Simulation summary

Formula	Symmetry	System	Method	Remark	Result	experiment
ordered LiI0.25Cl0.25Br0.5	I-4, No. 82	-	DFT-r2SCAN	-	V/N 25.6 Å3/atom	-
CuHfZn4	P6/mmm, No. 191	on the lattice of HfPdZn4	DFT-PBEsol	-	density of states N(E) averaged over approximately EF ± 0.2 eV 0.401 states/eV per atom; direction-averaged Drude plasma frequency 5.696 eV; free-carrier plasma energy in the ab plane 4.939 eV; free-carrier plasma energy in the c direction 6.967 eV; direction-averaged ρλ 10.94 10⁻¹⁶ Ω m²; in-plane ρλ product 13.51 10⁻¹⁶ Ω m²	-
Cu2WBr6	R-3	-	DFT-PBEsol	doubtful: it includes the strain energy of another functional's geometry	formation energy from the elements -0.41 eV atom⁻¹	-
Cd2Hg3STe4	Cm	-	DFT-r2SCAN	-	shortest bond length from Cd to its first coordination sphere 2.546 Å; d_max from Cd to its first coordination shell 2.861 Å	-
wurtzite TeZn	-	-	DFT-HSE06	-	V/N 29.0 Å3/atom	volume 27.59 Å³/atom (diffraction)
LuO2ScY6	Fm-3m, No. 225	-	SevenNet-l3i5 (machine-learned potential)	-	G_VRH 29.07 GPa; modulus of elasticity (Hill average) 77.17 GPa; formation energy referenced to the Pm-3m phases of Y3ScO and Y3LuO -0.194 meV/atom; Poisson's ratio νH in the Hill approximation 0.327; vL (polycrystal) 4.454 km s⁻¹; transverse sound velocity vt of the polycrystalline aggregate 2.256 km s⁻¹	-
O5SSbScZn2	P1, No. 1	-	PBE0	-	calculated min. direct gap 3.700 eV	-
ordered RuAl0.25Ga0.75	Im-3m, No. 229	-	DFT-PBEsol	-	calculated bandgap 0.00 eV	-
BaGeS2	Pm	-	PET-MAD-S 1.6 (machine-learned potential)	-	V/N 26.6 Å3/atom	-
Sc2ZnZr	P4mm, No. 99	-	DFT (LDA)	-	density of states N(E) averaged over approximately EF ± 0.2 eV 1.361 states/eV per atom; mean Fermi speed 1.776 10⁵ m/s	-
BiLi3	Immm, No. 71	-	DFT (LDA)	-	V/N 17.6 Å3/atom	-
ordered Cd0.25Zn0.75S0.25Se0.75	Cm, No. 8	-	DFT-HSE06	-	formation energy from the elements -0.85 eV atom⁻¹	-
AuMgPtSc	F-43m, No. 216	-	PET-MAD-S 1.6 (machine-learned potential)	-	vL (polycrystal) 3.587 km s⁻¹; transverse sound velocity vt of the polycrystalline aggregate 1.663 km s⁻¹; Debye temperature from elastic constants 214.3 K	-
K2Pt3Se4	Fmmm, No. 69	-	RS-DDH	-	calculated min. direct gap 2.110 eV	-
AgCuIn2	Pm, No. 6	-	DFT-PBEsol	-	lowest q = 0 optical phonon frequency ν_opt (minus sign if imaginary) 50.55 cm-1	-
GaO4P	Cmcm, No. 63	on the lattice of GaVO4	DFT-r2SCAN	-	calculated min. direct gap 3.111 eV	unstrained GaO4P (P3121): band gap 7.1 eV